Simulation summary

ordered LiScSe$_{1.5}$Te$_{0.5}$ (space group C2) | DFT (LDA) | volume: 26.3 Å³ per atom
Ga$_{4}$LaCa (space group Imm2) | DFT-r2SCAN | lowest optical phonon at the zone centre (negative if imaginary): 52.39 cm⁻¹
Cd$_{3}$Pt (space group C2/m) | RPA@r²SCAN | formation energy: -0.20 eV per atom
ordered K$_{0.5}$Na$_{0.5}$AgC$_{2}$N$_{2}$ (space group P2/m), at p = 4 GPa | PET-OMat-S (machine-learned potential) | volume: 16.7 Å³ per atom
InLaGe (space group C2/m) | DFT-r2SCAN | density of states within about 0.2 eV of the Fermi level: 0.441 states/eV per atom | Drude plasma energy (mean over directions): 2.479 eV | resistivity times mean free path, ρλ (mean over directions): 41.51 10⁻¹⁶ Ω m²
ordered ZrS$_{1.5}$Te$_{0.5}$ (space group Pm) | r²SCAN+D3(BJ) | mean distance from the Zr site to its first shell of neighbours: 2.597 Å
ordered In$_{0.8}$Ga$_{0.2}$P$_{0.8}$As$_{0.2}$ (space group I$\bar{4}$m2), at p = 1 GPa | DFT-HSE06 | change in volume: -1.381 %
NaTe (space group R3m) | DFT-r2SCAN | volume: 32.3 Å³ per atom
Ge$_{3}$Sn$_{4}$ (space group R3m) | DFT-r2SCAN | volume: 29.8 Å³ per atom
gamma-MoC, biaxially strained by +2% in the (10$\bar{1}$0) plane | DFT-r2SCAN | density of states within about 0.2 eV of the Fermi level: 0.203 states/eV per atom | mean Fermi velocity: 5.550 10⁵ m/s | energy relative to the unstrained cell: 20.02 meV/atom | mean in-plane stress, positive in tension: 15.07 GPa
sphalerite ZnSe, -1.5% strain applied along the [001] axis | DFT-PBEsol | energy relative to the unstrained cell: 0.763 meV/atom | uniaxial stress, positive in tension: -0.716 GPa
HfSn$_{2}$GeP$_{4}$ (space group Cm) | DFT-PBEsol | volume: 25.3 Å³ per atom
SbTe$_{3}$Se$_{2}$ (space group Pm) | PET-OMAD-S (machine-learned potential) | bulk modulus: 44 GPa
CdNa$_{2}$STe (space group P3m1), shear strain of +1.12% between the [1$\bar{1}$00] and [0001] directions | MACE-MPA-0 (machine-learned potential) | lowest optical phonon at the zone centre (negative if imaginary): 67.00 cm⁻¹
ordered Ba$_{0.5}$Sr$_{0.5}$SnTe$_{2}$ (space group P2/m) | DFT-HSE06 | computed smallest direct gap: 1.689 eV
CaTe (space group P6$_{3}$/mmc), at p = 1.5 GPa | DFT (LDA) | volume: 29.4 Å³ per atom; vs measured: CaTe (Fm-3m) at ambient pressure: volume 31.93 Å³/atom (diffraction)
Na2LiCe3S6 (space group C2/m) | PET-OMat-S (machine-learned potential) | bulk modulus: 36 GPa
TaN (space group P6$_{3}$/mmc) | DFT-HSE06 | formation energy: -0.99 eV per atom; vs measured: TaN (phase not stated): formation enthalpy -59 kcal/mol (298 K)
PdRhTi$_{4}$ (space group P4/mmm), biaxially strained by -1% in the (001) plane | DFT-PBEsol | volume: 15.1 Å³ per atom
CoDySi$_{3}$ (space group I4mm) | MACE-MPA-0 (machine-learned potential) | volume: 15.7 Å³ per atom
ordered SnS$_{1.5}$Se$_{0.5}$ (space group C2/m) | r²SCAN+D3(BJ) | volume: 24.2 Å³ per atom
NaAlPH (space group P63mc), at 10 GPa | MACE-MPA-0 (machine-learned potential) | volume: 14.5 Å³ per atom
ordered Ba$_{0.25}$Sr$_{0.5}$Ca$_{0.25}$Se (space group P2/m) | DFT-HSE06 | computed band gap: 2.94 eV
Pd3MgCu2 (space group P-3m1) | DFT-PBEsol | lowest optical phonon at the zone centre (negative if imaginary): 55.74 cm⁻¹ | resistivity from phonons at 300 K (in the basal plane): 3.164 μΩ cm | resistivity from phonons at 300 K (along c): 3.561 μΩ cm | electron-phonon coupling constant λ: 0.127 | electrons' mean free path at 300 K: 28.68 nm